Calculated properties

Task: estimate the r2SCAN+rVV10 result for Y₂SeI₂ (R3̄m, rhombohedral).
Answer: volume 31.2 Å3/atom

Task: estimate the r2SCAN result for CmZnPO (R3̄m, rhombohedral).
Answer: volume 17.3 Å3/atom

Q: What does r2SCAN give for Y₂Rh (Pnma, orthorhombic)?
A: The volume is 24.5 Å3/atom.

Q: What does r2SCAN give for FeCuZn6 (P4/mmm)?
A: The volume is 13.1 Å3/atom.

Q: What does r2SCAN+rVV10 give for K₅CuPoO₂ (P4/mmm, tetragonal)?
A: The volume is 28.7 Å3/atom.

Q: What does r2SCAN give for Ca₃Cu₂Zn (P4/mmm, tetragonal)?
A: The volume is 22.8 Å3/atom.

Q: What does r2SCAN give for MnPtZn₄ (Cmmm, orthorhombic)?
A: The volume is 14.2 Å3/atom.

Task: estimate the r2SCAN result for La₂Ni₃InSi₄ (P4̄m2, tetragonal).
Answer: volume 17.4 Å3/atom

Task: estimate the r2SCAN+U result for V₄O₃F₉ (C2, monoclinic).
Answer: volume 12.4 Å3/atom

Q: What does r2SCAN+U give for Na₂Ba₃Cr₄F₂₀ (P2₁/c, monoclinic)?
A: The volume is 14.0 Å3/atom.
In the lab, it shows a volume of 14.05 Å³/atom (diffraction).

Q: What does r2SCAN give for LaPdGe (I4₁md, tetragonal)?
A: The volume is 23.2 Å3/atom.

Q: What does r2SCAN+rVV10 give for CsRbCuAs (P2₁/m, monoclinic)?
A: The volume is 31.9 Å3/atom.

Q: What does r2SCAN give for SrTiPd₆ (P4/mmm, tetragonal)?
A: The volume is 16.6 Å3/atom.

Task: estimate the r2SCAN result for Ce₃CuSiS₇ (P6₃, hexagonal).
Answer: volume 22.1 Å3/atom

Q: What does r2SCAN+U give for Cu₃FeO₆ (Cmmm, orthorhombic)?
A: The volume is 9.8 Å3/atom.

Q: What does r2SCAN give for Sc₂Cr₂Co₁₅ (R3̄m, rhombohedral)?
A: The volume is 12.3 Å3/atom.

Task: estimate the r2SCAN result for Zr₃PN (Cmcm, orthorhombic).
Answer: volume 16.1 Å3/atom

Q: What does r2SCAN give for Sc₄GaAlN₂ (P6̄m2, hexagonal)?
A: The volume is 15.9 Å3/atom.

Q: What does r2SCAN give for NaLaTe₂O₆ (C2/c, monoclinic)?
A: The volume is 15.1 Å3/atom.

Q: What does r2SCAN+U+rVV10 give for Cs₃TlCo₂Br₈ (P3̄m1, trigonal)?
A: The volume is 38.0 Å3/atom.

Q: What does r2SCAN give for Sc2Zn2Ga (P4/mbm)?
A: The volume is 18.1 Å3/atom.

Q: What does r2SCAN give for NbNi₂Zn₂ (Cmmm, orthorhombic)?
A: The volume is 13.6 Å3/atom.

Q: What does r2SCAN+rVV10 give for RbLiSnSe₃ (P2₁/m, monoclinic)?
A: The volume is 27.2 Å3/atom.

Task: estimate the r2SCAN+rVV10 result for K₂RuBr₄Cl₂ (C2/m, monoclinic).
Answer: volume 27.9 Å3/atom